At the r²SCAN level, AgCd (Pm-3m, #221) shows a heat of formation of -0.1 eV/atom. When AgCd (Pm-3m) is measured, the formation enthalpy is -18 kJ/mol, or -0.093 eV/atom.
At the r2SCANh level, AgNO3 (R3m, #160) shows an average volume per atom of 12 Å³ per atom. Experimentally, AgNO3 (Pbca) has a volume of 12.97 Å³/atom (diffraction).
According to r2SCAN+rVV10, the (114) HgMg2S4Zn surface (I-42m, #121) has a surface energy of 0.7 J m⁻².
According to r²SCAN, Hf3Si3Zn (C2/m, #12) has an average volume per atom of 16 Å³ per atom.
According to r²SCAN, Au3SbSr2 (Imm2, #44) has a heat of formation of -0.9 eV/atom.
At the r²SCAN level, B4Ta3Zr (Pmm2, #25) shows a bulk elastic modulus of 262 GPa.
At the r2SCAN+rVV10 level, Au12HgSn6 (R-3) shows a calculated electronic band gap of 0.0 eV.
At the r²SCAN level, the (111) Al2B2Mn3 surface (Cmmm, #65) shows a vacuum work function of 4.7 eV.
At the r2SCAN+D4 level, RhBi2 (P-1) shows a ρ0λ along the worst transport axis of 93.0 10⁻¹⁶ Ω m² and a ratio of the largest to the intermediate principal plasma frequency of 1.32.
According to r2SCAN+rVV10, the (001) CuIn3Sb2Te2 surface (P-4m2, #115) has a surface energy of 0.4 J m⁻².
According to Boltzmann equation in the hybrid HSE06, Cu2Rb2SnTe4 (C2/c, #15) (temperature: 300) has a HSE06 average phonon linewidth-to-frequency ratio at 300 K of 22.9 %.
At the HSE06, of the electrons alone, at long wavelengths level, AlO6Sc3 (R-3, #148) shows a Δn of 0.015 and a refractive index of 1.934.
At the r²SCAN level, HfTe2Tl (R-3m, #166) shows a mass density of 8.35 g/cm³, a formation energy ΔEcp relative to the most competing phases of 62 meV atom⁻¹, an energy of cohesion of 3.94 eV/atom and a density of states at the Fermi energy of 0.66 per eV per atom.
At the r²SCAN level, the (21-37) Mo6Nb surface (R-3m, #166) shows a vacuum work function of 4.0 eV.
At the HSE06 level, Fe2O7Ti2 (C2/m, #12) (remark: with a line 96% as strong at 644 cm⁻¹) shows a HSE06 Raman shift of the most intense line of 158 cm-1.
At the r²SCAN level, LaNi2Al5 (Immm) shows an average volume per atom of 17 Å³ per atom.